{"formula": "sodium lanthanum tantalum oxide NaLa2TaO6", "sg": "R3", "xc": "r²SCANh", "volume per atom [Å3/atom]": 14}
{"formula": "I", "sg": "P3121", "xc": "DFT-PBE", "volume per atom [Å3/atom]": 48, "measured": "I (Cmce): volume = 42.63 Å³/atom (diffraction)"}